| Crystal | Symmetry | System | measured | Functional | Remark | Result |
|---|---|---|---|---|---|---|
| C4H8I4Sn | P-421c | - | - | PBEsol+D3(BJ) | - | calculated minimum direct band gap 3.051 eV |
| In2S2Se | R-3m | - | - | HSE06+D3(BJ) | - | calculated minimum direct band gap 1.338 eV |
| RbSeO4 | P-1 | constrained to the KSeO4 lattice | - | PBEsol | - | calculated minimum direct band gap 3.384 eV |
| Ag2ZnSiSSe3 | Cm | (001) in-plane biaxial strain of +1.2% | - | B3LYP | - | calculated minimum direct band gap 2.185 eV |
| In2Al2PAs3 | Cmm2 | (001) in-plane biaxial strain of +3% | - | HSE06 | - | calculated minimum direct band gap 1.577 eV; elastic strain energy 13.56 meV/atom; mean in-plane stress (negative in compression) 2.849 GPa |
| C2F3N | Cmc21 | under 3 GPa | - | evGW0@r2SCAN | - | calculated minimum direct band gap 12.43 eV |
| C18H16N4O2 | P-1 | under 2 GPa | - | DD-RSH-CAM | - | calculated minimum direct band gap 3.460 eV |
| In2PbZrO6 | R3 | - | - | WC | - | calculated minimum direct band gap 2.736 eV |
| TiSe2 | R-3m | (0001) in-plane biaxial strain of +2.4%, no out-of-plane cell relaxation | TiSe2 (P-3c1): band gap = 0.11 eV (film, 2 layers, 10 K, ARPES) | HSE06+D3(BJ) | doubtful | calculated minimum direct band gap 0.779 eV |
| Pt3S5Se | R3 | constrained to the Mo3S5Se lattice | - | mBEEF | - | calculated minimum direct band gap 1.270 eV |
| Al4BP5 | I-4m2 | on the lattice of Ga4BP5 | - | B3LYP | - | calculated minimum direct band gap 2.409 eV |
| Au2HPSe4 | P1 | - | - | evGW@r2SCAN | - | calculated minimum direct band gap 2.857 eV |